DFT results

At the r²SCAN+D3(BJ)+SOC level, stannite copper cadmium tin selenide shows a volume of 24.1 Å³/atom. Experimentally, Cu2CdSnSe4 (I-42m) has a volume of 24.26 Å³/atom (diffraction).

At the r²SCAN-L level, AgCuZnGeTe<sub>4</sub> (space group I-4, No. 82) ((001) in-plane biaxial strain of +1.5%, no out-of-plane cell relaxation) shows a theoretical band gap of 0.00 eV.

According to DFT-PBEsol, TiSiC<sub>2</sub> (space group P3m1, No. 156) has a lattice constant a of 3.241 Å, a lattice constant c of 5.044 Å, a density of 3.617 g/cm³ and a mean distance to the nearest neighbour of 1.912 Å.

At the DFT-HSE06 level, Cs<sub>3</sub>Ta<sub>2</sub>BiO<sub>9</sub> (space group P-3m1, No. 164) shows a theoretical smallest direct gap of 1.992 eV.

According to PET-OMat-S (machine-learned potential), delafossite silver indium oxide (space group R-3m, No. 166) (-1.2% [1-100] uniaxial strain) (remark: without LO-TO splitting) has a top optical phonon of 564 cm-1. When unstrained AgInO2 (3-layer polytype, R-3m) is measured, the highest zone-centre phonon is 614 cm⁻¹ (powder, Raman).

At the rVV10 level, SrScCuTe<sub>3</sub> (space group P2<sub>1</sub>/m, No. 11) (remark: doubtful: it includes the strain energy of another functional's geometry) shows an energy of formation of -1.07 eV/atom.

According to WC, Zr<sub>4</sub>PtZn (space group Cmmm, No. 65) (remark: doubtful: it includes the strain energy of another functional's geometry) has an energy of formation of -0.44 eV/atom.

At the DFT-PBEsol level, pyrochlore Lu2Ti2O7 (space group Fd-3m) shows a lowest optical phonon at the zone centre (negative if imaginary) of -27.03 cm⁻¹, a mean electronic relative permittivity of 6.092, a long-wavelength refractive index (mean over directions) of 2.468 and a birefringence (extraordinary less ordinary index) of 0.000.

At the DFT-PBEsol level, AuPd<sub>2</sub>Zn (space group P4/mmm, No. 123) shows an energy of formation of -0.33 eV/atom.

According to PET-OMAD-S (machine-learned potential), Mg<sub>2</sub>CdZnTe<sub>4</sub> (space group Amm2, No. 38) has a bulk modulus of 39 GPa.

According to DFT-r2SCAN, Ga3Al3Sb5As (space group P3m1) has a lowest optical phonon at the zone centre (negative if imaginary) of 31.15 cm⁻¹, a mean lattice thermal conductivity at 300 K of 24.37 W/(m K), a lattice thermal conductivity across the c axis at 300 K of 28.39 W/(m K) and a mean lattice thermal conductivity at 300 K with a single isotope of each element of 24.81 W/(m K).

According to PBEsol+DMFT, delafossite PdCoO<sub>2</sub> (under +1.2% shear between [11-20] and [0001]) has a largest lasting moment of a d shell in the paramagnet of 0.092 μB, a largest instantaneous moment of a d shell of 1.033 μB and a mass enhancement of the quasiparticles of 1.222.

At the DFT-HSE06 level, TiNi<sub>2</sub>Sn (space group Fm-3m, No. 225) shows a volume of 13.9 Å³/atom. In the lab, it shows a volume of 14.11 Å³/atom (diffraction).

According to DFT-PBEsol, CsKSe (space group F-43m, No. 216) has a static permittivity of 6.9.

At the r²SCAN-L level, Ca<sub>4</sub>Co (space group Pm-3m, No. 221) shows a theoretical band gap of 0.00 eV.

At the mTASK level, CuAu-type copper indium disulfide shows a hole mass (harmonic mean over directions) of 0.440 m_e. Experimentally, CuInS2 (roquesite, I-42d) has a hole mass of 1.3 m_e (Hall effect).